At the DFT-LDA level, Ga2Sb2Se3Te3 (P2/m, No. 10) shows an energy of formation of -0.20 eV/atom.
At the DFT (PBEsol) level, Ag3Ge (Pmmn, No. 59) shows an energy of formation of 0.05 eV/atom.
At the HSE06 hybrid DFT level, Sr2CaRuO6 (I4/m, No. 87) ((001) biaxial strain, ε = -2.4%) (remark: doubtful) shows a calculated band gap of 0.71 eV.
According to HSE06+D3(BJ), CH4As2Te (P21/c) has a mean electron mass of 0.87 m_e.
According to MS-B86bl, Hf4Ga3Al (Pmm2, No. 25) has an energy of formation of -0.51 eV/atom.
According to r2SCAN meta-GGA, KNaZnCdSbAs (P3m1, No. 156) has a calculated smallest direct gap of 0.464 eV.
At the MACE-MPA-0 (machine-learned potential) level, MnFeGe (P63/mmc, No. 194) (pressure: 3 GPa) shows a volume of 12.1 Å³/atom.
According to HSE06 hybrid DFT, MnRuCl6 (C2/m) (on the lattice of MnRuBr6) has a largest spin moment on one atom of 4.590 μB.
According to HSE06 hybrid DFT, MoBr4 (molybdenum tetrabromide) (C2/m, No. 12) (uniaxially strained by +0.8% along [001]) has a net moment of 0.20 μB/atom.
According to MEAM (force field), Fe3Co (Immm, No. 71) has a shear modulus (Hill average) of 79.21 GPa, a Young's modulus (Hill average) of 209.5 GPa, a Poisson's ratio (Hill average) of 0.322, a longitudinal speed of sound in a polycrystal of 6.116 km/s, a transverse speed of sound in a polycrystal of 3.132 km/s and an elastic Debye temperature of 460.9 K.
According to HSEsol, Sc2ZrCo3 (P4/mmm, No. 123) (remark: doubtful) has a net moment of 0.25 μB/atom.
According to r2SCAN meta-GGA, SbTeBr (P3m1, No. 156) (in the SbSeBr lattice) has an onset of strong absorption (10 per μm) of 1.697 eV, a reflectance at 589 nm of 43.10 %, a refractive index at 589 nm of 4.591, an extinction coefficient at 589 nm of 1.007, a refractive index at 193 nm of 0.784 and an extinction coefficient at 193 nm of 1.755.
According to r2SCAN meta-GGA, Lu2AsTe (P63/mmc) (on the lattice of Sc2AsTe) has a bulk modulus of 114 GPa.
According to r2SCAN meta-GGA, cubic K2SnCl6 (Fm-3m) has a volume of 27.8 Å³/atom. In experiments on K2SnCl6 (Fm-3m), the volume is 27.45 Å³/atom (diffraction).
At the HSE06 hybrid DFT level, Pb3Cl4Br2 (P-3m1, No. 164) shows a bulk modulus of 33 GPa.
At the BEEF-vdW level, ScBi2S4 (R-3m) (on the lattice of ScBi2Se4) (remark: doubtful: a control may not isolate what it is meant to, or may not be quite as described) shows a density of states within about 0.2 eV of the Fermi level of 0.770 states/eV per atom.
At the HSE06 hybrid DFT level, PbTe (Cmcm) shows a calculated band gap of 0.35 eV. In the lab, PbTe (rock salt, Fm-3m) shows a band gap of 0.31 eV (300 K).
At the PBEsol+DMFT level, CuF2 (Pa-3) shows a largest lasting moment of a d shell in the paramagnet of 0.962 μB and a largest instantaneous moment of a d shell of 0.982 μB.
According to HSE06 hybrid DFT, PdP2 (palladium diphosphide) (Pa-3, No. 205) has a calculated smallest direct gap of 1.074 eV.
At the MACE-MPA-0 (machine-learned potential) level, Hf6NO (P-3) shows an energy of formation of -1.22 eV/atom.
According to HSE06 hybrid DFT, AgCu2Bi4 (R-3m, No. 166) (pressure: 1.5 GPa) has a density of states within about 0.2 eV of the Fermi level of 0.381 states/eV per atom.
According to r2SCAN meta-GGA, stannite copper cadmium germanium selenide (I-42m, No. 121) ((100) biaxial strain, ε = -4.5%) has a volume of 22.3 Å³/atom.
According to MACE-MPA-0 (machine-learned potential), BaAl2TiO6 (R32, No. 155) has a lowest optical phonon at the zone centre (negative if imaginary) of -340.6 cm⁻¹.
At the MACE-MPA-0 (machine-learned potential) level, Cs2ThI6 (Fm-3m, No. 225) (remark: without LO-TO splitting) shows a top optical phonon of 142 cm-1.
According to DFT (PBEsol), Ge2SnTe4 (C2/m) has a volume of 29.0 Å³/atom.
At the r2SCAN meta-GGA level, Ag3AuIn5Sn3 (Cm) shows a density of states within about 0.4 eV of the Fermi level of 0.348 states/eV per atom.
According to r2SCAN+D3(BJ), HfZrPdS6 (P1, No. 1) ((010) biaxial strain, ε = -1%) has a calculated band gap of 0.86 eV.
At the HSE12s level, ZrNbSe3Te (Pm, No. 6) ((001) plane strained biaxially by +3%, remaining dimensions unchanged) shows a calculated band gap of 0.00 eV.
At the PET-OMAD-S+D3(BJ) (machine-learned potential) level, tetradymite-type Sb2SeTe2 (R-3m, No. 166) shows a volume of 28.0 Å³/atom. Measurements on it find a volume of 30.32 Å³/atom (302 K, diffraction).
At the DFT (PBEsol) level, MoPd4 (I4/m) shows a volume of 14.5 Å³/atom.
At the DFT (PBEsol) level, Ru2NiSn (P4/mmm, No. 123) shows a lowest optical phonon at the zone centre (negative if imaginary) of 59.32 cm⁻¹.
At the optPBE-vdW level, RuRh2Al3 (P4/mmm, No. 123) (in the RuRh2Ga3 lattice) shows a density of states within about 0.2 eV of the Fermi level of 0.304 states/eV per atom.